First-principles data

LuPb2AsO6 in P4/mmm (at 5 GPa) was studied in r²SCAN, where its lattice constant a equals 4.113 Å, its lattice constant c equals 7.736 Å, its density equals 9.646 g/cm³, its mean distance to the nearest neighbour equals 2.096 Å, its shortest distance from O to its first shell of neighbours equals 1.698 Å and its longest distance from O to its first shell of neighbours equals 2.057 Å.

RbKMnF4 in I4mm was studied in GGA-PBE, where its lattice constant a equals 4.288 Å, its lattice constant c equals 13.71 Å, its density equals 3.366 g/cm³, its mean distance to the nearest neighbour equals 2.303 Å, its shortest distance from F to its first shell of neighbours equals 2.114 Å and its longest distance from F to its first shell of neighbours equals 2.149 Å.

Within PBE+U, GdAu2Sn4 in Pnma is found to have a lattice constant a of 19.89 Å, a lattice constant b of 4.356 Å and a lattice constant c of 8.134 Å.

Within GGA-PBE, Al4P2AsSb in Pmm2 (under uniaxial strain of +0.5% in the [100] direction) is found to have a lattice constant a of 4.075 Å, a lattice constant b of 8.122 Å, a lattice constant c of 5.720 Å, a density of 3.215 g/cm³, a mean distance to the nearest neighbour of 2.455 Å and a shortest distance from Al to its first shell of neighbours of 2.425 Å.

brookite TiO2 (under biaxial strain of +3% in the (100) plane) was studied in GGA-PBE, where its lattice constant a equals 5.026 Å, its lattice constant b equals 9.537 Å, its lattice constant c equals 5.670 Å, its density equals 3.904 g/cm³, its mean distance to the nearest neighbour equals 1.877 Å and its shortest distance from Ti to its first shell of neighbours equals 1.862 Å. In experiments on TiO2 (Pbca), a = 5.145, b = 9.184, c = 5.447 Å (diffraction, on the paper's own axes). In experiments on unstrained TiO2 (brookite, Pbca), the density is 4.17 g/cm³ (theoretical density).

CsAlMnO4 in Imm2 was studied in PBE+U, where its lattice constant a equals 5.607 Å, its lattice constant b equals 9.150 Å and its lattice constant c equals 10.20 Å.

Within r2SCAN+D3(BJ), Mg2CdSn5O8 in Pm is found to have a lattice constant a of 7.972 Å, a lattice constant b of 3.605 Å, a lattice constant c of 9.720 Å, a density of 5.406 g/cm³, a mean distance to the nearest neighbour of 2.091 Å and a β of the conventional cell of 104.0 °.

AlB5N3P3 in P-6m2 was studied in rev-vdW-DF2, where its lattice constant a equals 3.013 Å, its lattice constant c equals 19.69 Å, its density equals 2.317 g/cm³ and its mean distance to the nearest neighbour equals 1.743 Å.

SrCaTi2O6 in I-42m (at 12 GPa) was studied in GGA-PBEsol, where its lattice constant a equals 5.295 Å, its density equals 4.903 g/cm³, its mean distance to the nearest neighbour equals 2.021 Å and its mean distance from the Ti site to its 6 nearest neighbours equals 1.921 Å.

NbWO4 in Cmmm was studied in GGA-PBEsol, where its lattice constant a equals 6.982 Å, its lattice constant b equals 7.043 Å, its lattice constant c equals 2.765 Å, its density equals 8.323 g/cm³, its mean distance to the nearest neighbour equals 1.991 Å and its shortest distance from Nb to its first shell of neighbours equals 2.026 Å.

Within r²SCAN, GeSi2O6 in C222 (under uniaxial strain of -0.5% in the [100] direction) is found to have a lattice constant a of 5.092 Å, a lattice constant b of 9.023 Å, a lattice constant c of 5.665 Å, a density of 2.868 g/cm³, a mean distance to the nearest neighbour of 1.621 Å and a shortest distance from Si to its first shell of neighbours of 1.605 Å.

Within GGA-PBEsol, Ta3Ir2Co6Al in Cm (external pressure of 6 GPa) is found to have a lattice constant a of 8.091 Å, a lattice constant b of 4.917 Å, a lattice constant c of 8.146 Å, a density of 14.28 g/cm³, a mean distance to the nearest neighbour of 2.389 Å and a shortest distance from Ta to its first shell of neighbours of 2.465 Å.

Within GGA-PBE, Zr2Ge2SO in P4mm is found to have a lattice constant a of 3.493 Å, a lattice constant c of 8.048 Å, a density of 6.354 g/cm³ and a mean distance to the nearest neighbour of 2.540 Å.

Within GGA-PBEsol, LiLaAg2 in P4/mmm (under uniaxial strain of -0.8% in the [110] direction) is found to have a lattice constant a of 5.186 Å, a lattice constant c of 3.317 Å, a density of 6.730 g/cm³, a mean distance to the nearest neighbour of 3.078 Å, a shortest distance from La to its first shell of neighbours of 3.078 Å and a longest distance from La to its first shell of neighbours of 3.691 Å.

Within PBE+D3(BJ), Sb4Se3Te3 in Pm (under uniaxial strain of -2% in the [100] direction) is found to have a lattice constant a of 11.43 Å, a lattice constant b of 4.122 Å, a lattice constant c of 12.37 Å, a density of 6.308 g/cm³, a mean distance to the nearest neighbour of 2.779 Å and a shortest distance from Sb to its first shell of neighbours of 2.637 Å.

Sr2Mn2ZnBi3 in I4mm was studied in GGA-PBEsol, where its lattice constant a equals 4.501 Å, its lattice constant c equals 21.66 Å, its density equals 7.398 g/cm³ and its mean distance to the nearest neighbour equals 2.928 Å.

SnSiGe2O8 in P-1 (under biaxial strain of -0.5% in the (001) plane) was studied in r²SCAN, where its lattice constant a equals 4.439 Å, its lattice constant b equals 5.267 Å, its lattice constant c equals 5.305 Å, its density equals 6.101 g/cm³, its mean distance to the nearest neighbour equals 1.837 Å and its shortest distance from Si to its first shell of neighbours equals 1.779 Å.

GeBiSbTe4 in R3m (+1% biaxial strain in the (0001) plane) was studied in rev-vdW-DF2, where its lattice constant a equals 4.358 Å, its lattice constant c equals 41.11 Å, its density equals 6.734 g/cm³, its mean distance to the nearest neighbour equals 3.021 Å, its shortest distance from Sb to its first shell of neighbours equals 3.042 Å and its longest distance from Sb to its first shell of neighbours equals 3.172 Å.

BaNiAuGa2 in P4/nmm was studied in GGA-PBE, where its lattice constant a equals 4.491 Å and its lattice constant c equals 10.72 Å.

O3-NaScO2 (under biaxial strain of -1.5% in the (0001) plane) was studied in GGA-PBEsol, where its lattice constant a equals 3.103 Å, its lattice constant c equals 16.34 Å, its density equals 3.654 g/cm³, its mean distance to the nearest neighbour equals 2.185 Å, its shortest distance from O to its first shell of neighbours equals 2.112 Å and its longest distance from O to its first shell of neighbours equals 2.112 Å. In the lab, unstrained NaScO2 (R-3m) shows a = 3.166, c = 16.27 Å (diffraction).

Ni2Al in P-3m1 (+1.5% uniaxial strain along [11-20]) was studied in r²SCAN, where its lattice constant a equals 3.954 Å, its lattice constant c equals 4.909 Å, its density equals 7.119 g/cm³, its mean distance to the nearest neighbour equals 2.402 Å, its shortest distance from Ni to its first shell of neighbours equals 2.375 Å and its longest distance from Ni to its first shell of neighbours equals 2.978 Å.

Nb3W4Mo in Cmm2 (under biaxial strain of +1% in the (001) plane) was studied in GGA-PBE, where its lattice constant a equals 3.244 Å, its lattice constant b equals 4.591 Å, its lattice constant c equals 18.18 Å, its density equals 13.61 g/cm³, its mean distance to the nearest neighbour equals 2.756 Å and its shortest distance from W to its first shell of neighbours equals 2.718 Å.

Si5C4Ge in Cm was studied in GGA-PBEsol, where its lattice constant a equals 10.79 Å, its lattice constant b equals 3.158 Å, its lattice constant c equals 8.026 Å, its density equals 3.627 g/cm³, its mean distance to the nearest neighbour equals 1.941 Å and its β of the conventional cell equals 119.1 °.

zinc-blende CdTe in F-43m (+2% biaxial strain in the (111) plane) was studied in GGA-PBE, where its lattice constant a equals 6.675 Å, its density equals 5.364 g/cm³, its mean distance to the nearest neighbour equals 2.871 Å, its shortest distance from Cd to its first shell of neighbours equals 2.871 Å, its longest distance from Cd to its first shell of neighbours equals 2.898 Å and its strain normal to the (111) plane equals -1.503 %. When unstrained CdTe (F-43m) is measured, the density is 5.9 g/cm³ (298 K). When unstrained CdTe (cubic, F-43m) is measured, a = 6.481 Å.

Mg4SSeTe2 in P4/mmm was studied in GGA-PBE, where its lattice constant a equals 4.038 Å, its lattice constant c equals 11.39 Å, its density equals 4.141 g/cm³ and its mean distance to the nearest neighbour equals 2.770 Å.

Within r2SCAN+D3(BJ), SnSSe in P3m1 (under biaxial strain of +2.4% in the (0001) plane) is found to have a lattice constant a of 3.833 Å, a lattice constant c of 29.77 Å, a density of 5.037 g/cm³, a mean distance to the nearest neighbour of 2.658 Å, a shortest distance from Sn to its first shell of neighbours of 2.619 Å and a longest distance from Sn to its first shell of neighbours of 2.714 Å.

Within PBE+D3(BJ), CuSnO2 in P4mm (remark: doubtful) is found to have a lattice constant a of 3.858 Å and a lattice constant c of 4.044 Å.

FeNiB2 in Pmc21 was studied in GGA-PBEsol, where its lattice constant a equals 3.039 Å, its lattice constant b equals 3.902 Å, its lattice constant c equals 5.179 Å, its density equals 7.363 g/cm³, its mean distance to the nearest neighbour equals 1.950 Å and its shortest distance from Ni to its first shell of neighbours equals 2.070 Å.

ZrV2N3 in I4/mmm was studied in r²SCAN, where its lattice constant a equals 3.046 Å, its lattice constant c equals 12.98 Å, its density equals 6.482 g/cm³ and its mean distance to the nearest neighbour equals 2.021 Å.

Within PBE+U, Gd3Au3As4 in I-43d is found to have a lattice constant a of 9.627 Å.

Within GGA-PBEsol, BC8 Sn is found to have a lattice constant a of 7.950 Å, a density of 6.278 g/cm³, a mean distance to the nearest neighbour of 2.849 Å, a shortest distance from Sn to its first shell of neighbours of 2.849 Å and a longest distance from Sn to its first shell of neighbours of 2.852 Å. Measurements on Sn (β (white), I41/amd) find a density of 7.31 g/cm³ (293 K).

Ni2CuZn3 in P4/mmm (under biaxial strain of -2% in the (110) plane) was studied in GGA-PBEsol, where its lattice constant a equals 2.672 Å, its lattice constant c equals 9.708 Å, its density equals 9.044 g/cm³, its mean distance to the nearest neighbour equals 2.446 Å, its shortest distance from Cu to its first shell of neighbours equals 2.510 Å and its longest distance from Cu to its first shell of neighbours equals 2.672 Å.